DFT results

## ordered Cs0.5Rb0.5Cu2F6 (Pmn2_1)
r²SCAN+rVV10 results
maximum atomic magnetic moment μ_max: 1.00 μB
magnetic polarization J: 0.00 T
energy advantage of parallel spin alignment over the best alternative arrangement: -40 meV per magnetic atom

## zinc-blende MgS
r2SCAN results
net spin moment: 0.00 μB/atom

## Ti2(CN2)N2 (P-3m1)
r²SCAN+rVV10 results
atomic volume: 13.4 Å3/atom

## La9Ni5O19 (Fmm2)
r²SCAN+DMFT at 600 K results
proportion of the DMFT states at the poorer bandgap edge belonging to one kind of magnetic ion: 20 %

## GeW2O6 (P2_1/m)
r2SCAN results
atomic volume: 14.4 Å3/atom

## Y2WN4 (Fd-3m), no spin
r2SCAN results
volumetric mass density: 6.99 g/cm^3
atomization energy per atom: 6.34 eV/atom

## Ca2Si(101) surface (P4/nmm)
r2SCAN results
γ_surf: 0.54 J/m²

## ordered Rb2Ge1.5Si0.5Te3 (P2_1), nonmagnetic calculation
r²SCAN+rVV10 results
atomic volume: 36.6 Å3/atom

## MnRu2Se5 (P2_1)
r2SCAN results
atomic volume: 19.4 Å3/atom

## Sr6ZrTi3Tc2O18 (P21/c)
r²SCAN+U results
computed Eg (direct): 1.51 eV

## Ag3VO4 (Pnma)
HSE06 results
computed Eg (direct): 2.35 eV
volumetric mass density: 5.76 g/cm^3
ΔE vs. competing phases: 17 meV per atom

## CaCuO2 (I4_1/amd)
r²SCAN+U results
bulk modulus B: 138 GPa
measured: CaCuO2 (P4/mmm): bulk modulus 96 GPa

## Ti2C (Pn-3m)
r2SCAN results
computed energy gap: 0.00 eV

## BaNiN (P4_2/mmc)
PBEsol results
modulus of elasticity in shear: 43 GPa
E: 113 GPa

## BiTiSiO5 (P1)
r²SCAN+U+rVV10 results
atomic volume: 13.3 Å3/atom

## ZnSnSb2(001) surface (I-42d)
r²SCAN+rVV10 results
γ_surf: 0.74 J/m²

## Mg2Ti2Se5 (P1)
r²SCAN+rVV10 results
atomic volume: 20.6 Å3/atom

## Co3RhSi2 (P4/nmm)
r2SCAN results
remark: the magnetic order is undecided
maximum atomic magnetic moment μ_max: 1.34 μB
magnetic polarization J: 0.50 T
absolute spin polarisation at the Fermi level: 7 %
energy advantage of parallel spin alignment over the best alternative arrangement: 1 meV per magnetic atom

## hexagonal WSi2 (P6_222)
r2SCAN results
net spin moment: 0.00 μB/atom

## Zn3Fe2SiS8 (Pc), transition: Curie
r²SCAN fit to orders results
mean-field estimate of the Curie point from Jij fitted to spin-configuration energies: 1889 K
θCW (fit to energies of magnetic configurations): -2298 K
spin-wave bandwidth (total-energy mapping method): 207 meV

## Sc3Si4Bi3 (P63/mmc)
r²SCAN+rVV10 results
net spin moment: 0.00 μB/atom

## Li4SeO5 (I4/m)
diffusion Monte Carlo on cohesion (with LDA's fixed nodes, against r²SCAN) results
DMC correction to E_coh: -0.01 eV/atom

## La2O2Se (I4/mmm)
r²SCAN+rVV10 results
net spin moment: 0.00 μB/atom

## ordered Cs0.5Na0.5Au (R-3m)
r²SCAN+rVV10 results
net spin moment: 0.00 μB/atom